Benchmark for kamiokite (Fe2Mo3O8)

### Band gap
| source | value | notes |
|---|---|---|
| B3LYP, on the r2SCAN+U structure | 2.24 eV | calculated |
| hybrid DFT (HSE06) | 2.04 eV | calculated |
| r2SCAN+D4 | 0.00 eV | calculated |
| r2SCANh, on the r2SCAN+U structure | 1.29 eV | calculated |
| vdW-DF3-opt2 | 0.00 eV | calculated |
| PBE0 | 2.83 eV | calculated |
| HISS, on the r2SCAN+U structure | 2.95 eV | calculated |
| DFT (r2SCAN) | 0.00 eV | calculated |
| DFT (PBEsol) | 0.00 eV | calculated |
| RPBE | 0.00 eV | calculated |
| r2SCAN+U | 1.56 eV | calculated |
| mBJ, on the r2SCAN+U structure | 1.16 eV | calculated |
| revPBE | 0.00 eV | calculated |
| mTASK, on the r2SCAN+U structure | 0.46 eV | calculated |
| experiment | 1.0 eV | polar hexagonal A2Mo3O8 (kamiokite type), single crystal, optical transmittance |
| experiment | 1.08 eV | 300 K, ellipsometry |

### Volume
| source | value | notes |
|---|---|---|
| r2SCANh | 11.04 Å³/atom | calculated |
| DFT (r2SCAN) | 11.01 Å³/atom | calculated |
| optB88-vdW | 11.1 Å³/atom | calculated |
| PBE0 | 11.14 Å³/atom | calculated |
| r2SCAN+D4 | 10.93 Å³/atom | calculated |
| B3LYP | 11.47 Å³/atom | calculated |
| revPBE | 11.43 Å³/atom | calculated |
| optB86b-vdW | 10.97 Å³/atom | calculated |
| BEEF-vdW | 11.38 Å³/atom | calculated |
| DFT (PBEsol) | 10.77 Å³/atom | calculated |
| PBE+U | 12.52 Å³/atom | calculated |
| DFT (LDA) | 10.42 Å³/atom | calculated |
| DFT (PBE) | 11.2 Å³/atom | calculated |
| hybrid DFT (HSE06) | 11.13 Å³/atom | calculated |
| experiment | 11.20 Å³/atom | diffraction |
| experiment | 11.16 Å³/atom | diffraction |

### Lattice constant c
| source | value | notes |
|---|---|---|
| r2SCANh | 10.04 Å | calculated |
| B3LYP | 10.2 Å | calculated |
| optB88-vdW | 9.871 Å | calculated |
| rev-vdW-DF2 | 9.842 Å | calculated |
| revTPSS | 9.939 Å | calculated |
| BLYP | 10.06 Å | calculated |
| hybrid DFT (HSE06) | 10.14 Å | calculated |
| PBE0 | 10.14 Å | calculated |
| DFT (PBE) | 9.955 Å | calculated |
| revPBE | 10.06 Å | calculated |
| DFT (LDA) | 9.606 Å | calculated |
| DFT (PBEsol) | 9.786 Å | calculated |
| DFT (r2SCAN) | 9.926 Å | calculated |
| RPBE | 10.11 Å | calculated |
| experiment | 10.053 Å | kamiokite |
| experiment | 10.07 Å | single crystal, 300 K, synchrotron single-crystal XRD |
| experiment | 10.054 Å | diffraction |

### Lattice constant a
| source | value | notes |
|---|---|---|
| revTPSS | 5.775 Å | calculated |
| DFT (r2SCAN) | 5.774 Å | calculated |
| DFT (PBEsol) | 5.748 Å | calculated |
| B3LYP | 5.811 Å | calculated |
| hybrid DFT (HSE06) | 5.743 Å | calculated |
| optB88-vdW | 5.811 Å | calculated |
| DFT (LDA) | 5.708 Å | calculated |
| PBE0 | 5.743 Å | calculated |
| DFT (PBE) | 5.812 Å | calculated |
| r2SCAN0 | 5.724 Å | calculated |
| vdW-DF2 | 5.937 Å | calculated |
| BLYP | 5.883 Å | calculated |
| r2SCANh | 5.749 Å | calculated |
| vdW-DF-cx | 5.766 Å | calculated |
| experiment | 5.773 Å | hexagonal kamiokite, paramagnetic, 300 K, powder X-ray diffraction refinement |

### Density
| source | value | notes |
|---|---|---|
| r2SCAN+U | 5.98 g/cm³ | calculated |
| r2SCANh | 6.11 g/cm³ | calculated |
| DFT (r2SCAN) | 6.12 g/cm³ | calculated |
| experiment | 5.96 g/cm³ | kamiokite, measured specific gravity |
| experiment | 6.02 g/cm³ | kamiokite, X-ray density from cell |